Simulation summary

Task: estimate the DFT (r2SCAN) result for the (110) surface plane of ε-Ti₂N [P4₂/mnm].
Answer: surface formation energy 2.52 J/m2

Task: estimate the DFT (r2SCAN) result for the (010) surface plane of Sc₂Si₃ [Fdd2].
Answer: surface formation energy 1.23 J/m2

Q: What does AMSET without the carriers' screening of phonons (r2SCAN's bands fitted to HSE06's, with spin-orbit coupling) give for CuGaSi₂As₄ [I4̄2m] (temperature: 600, bands: hse06, carriers: holes, doping: 19)?
A: The AMSET-calculated hole mobility μh at 600 K is 323 cm² V⁻¹ s⁻¹, the second-best-axis μp at 600 K computed with AMSET is 347 cm² V⁻¹ s⁻¹, the fraction of hole scattering due to polar phonons in the pure crystal at 600 K is 81 %, the hole POP scattering rate at 600 K (undoped crystal) is 11.6 per ps, the hole drift mobility μ computed using AMSET at a carrier density of 10¹⁹ cm⁻³ and 600 K is 162 cm² V⁻¹ s⁻¹ and the AMSET electrical conductivity at 600 K for a hole concentration of 10¹⁹ cm⁻³ is 260 S/cm.

Q: What does DFT-PBEsol give for ZnBeSe₂ [R3m] (temperature: 300)?
A: The largest principal value of the PBEsol BTE lattice thermal conductivity tensor at 300 K is 24.23 W/(m K), the average κL at 300 K without isotope scattering (PBEsol, phonon BTE) is 24.85 W/(m K), the four-phonon scattering fraction for heat-carrying phonons at 300 K (BTE, PBEsol) is 12.5 %, the Λ50 (PBEsol phonon BTE, 300 K) is 119.1 nm, the a-axis lattice thermal conductivity at 300 K (BTE, PBEsol) is 24.23 W/(m K) and the lattice thermal conductivity along the b axis at 300 K from the Boltzmann transport equation with PBEsol is 24.23 W/(m K).

Q: What does DFT (r2SCAN) give for Ba₆IrAu [R3]?
A: The D_calc is 4.75 g/cm³, the E_compound − E_competing phases is -18 meV per atom, the crystal binding energy relative to isolated atoms is 3.21 eV/atom and the total density of states (TDOS) at EF is 0.45 per eV per atom.

Q: What does r2SCAN+rVV10 give for Sc3SiB5 [Amm2]?
A: The ΔEf is -0.84 eV/atom.

Task: estimate the hybrid DFT (HSE06) result for Pb₇Mn₂Si₆O₂₁ [P1̄].
Answer: calculated minimum direct band gap 3.75 eV

Q: What does DFT (r2SCAN) give for Co15Al13 [R-3]?
A: The ΔEf is -0.47 eV/atom.

Task: estimate the r2SCAN+U result for BaNi₄O₈ [P3̄m1].
Answer: net magnetization 0.00 μB per atom

Q: What does DFT (r2SCAN) give for Lu₂IBr₅ [Fdd2]?
A: The bulk modulus is 11 GPa.

Q: What does DFT (r2SCAN) give for the (110) surface of Cs3Al3OSe5 [P-1]?
A: The surface formation energy is 0.12 J/m2.

Q: What does DFT-PBEsol give for Zn4B6O13 [I-43m]?
A: The bulk modulus is 194 GPa.
Measurements on it find a bulk modulus of 196 GPa (from ultrasonic elastic constants).